DFT results

ordered KSnP0.5Sb0.5 [P3m1, No. 156] by GW (G₀W₀@PBE) => calculated energy band gap 0.42 eV
ordered Hg0.5Zn0.5Te [R3m, No. 160], +3% shear strain between [1-100] and [0001] by r2SCAN => strain energy 1.453 meV/atom, shear stress σs 0.485 GPa
ZnGeN2 [R3m, No. 160], at 15 GPa by vdW-DF-cx => volume 10.9 Å³/atom [measured: ZnGeN2 (Pna21) at ambient pressure: volume 11.40 Å³/atom (diffraction)]
Hf2Cr3N5 [I4/mmm, No. 139] by PBE (remark: not the ground state; doubtful: it includes the strain energy of another functional's geometry) => formation enthalpy -0.92 eV atom⁻¹
MgMn3Se4 [P-4m2, No. 115] by PBEsol => highest spin moment of any atom 4.038 μB
wurtzite BSb by PBE => direction-averaged optical dielectric constant 10.94, mean long-wavelength refractive index 3.307
Au4In7Sb [R3m] by SevenNet-0 (machine-learned potential) => bulk modulus K 47 GPa
GePS3 [Pc, No. 7] by r2SCAN (remark: doubtful: it includes the strain energy of another functional's geometry) => formation enthalpy -0.31 eV atom⁻¹
Mg2CdZnS4 [I-42m], +2.4% biaxial strain in the (001) plane by LDA => volume 22.1 Å³/atom
ordered Sn0.25Si0.25Ge0.5 [P3m1, No. 156], +1% biaxial strain in the (0001) plane by LDA => volume 24.2 Å³/atom
Ag2CuSn [C2/m], at 0.5 GPa by PBE => volume 18.5 Å³/atom
RhCoAl2 [C2/m, No. 12] by PET-OMat-S (machine-learned potential) (remark: not the ground state; without LO-TO splitting) => highest phonon wavenumber at q = 0 (without LO–TO splitting) 366 cm^-1
CdTe, -0.75% biaxial strain in the (001) plane by LDA (remark: without LO-TO splitting) => highest phonon wavenumber at q = 0 (without LO–TO splitting) 154 cm^-1 [measured: unstrained CdTe (F-43m): highest zone-centre phonon 141 cm⁻¹ (Raman scattering)]
CuScF4 [R-3m], on the lattice of CuGaF4 by PBE => nearest-neighbor distance averaged over all atoms 2.116 Å, average nearest-neighbor distance at the 8-coordinate Sc site 2.135 Å
ScV2N2Cl [P-6m2, No. 187] by optB88-vdW => formation enthalpy -1.50 eV atom⁻¹
LuHg [Pm-3m, No. 221], on the lattice of LaHg by PBEsol => electronic density of states near the Fermi level (within about 0.2 eV) 0.716 states/eV per atom, mean Fermi speed 5.477 10⁵ m/s, isotropically averaged Drude plasma energy 4.981 eV, directionally averaged resistivity–mean free path product 13.00 10⁻¹⁶ Ω m²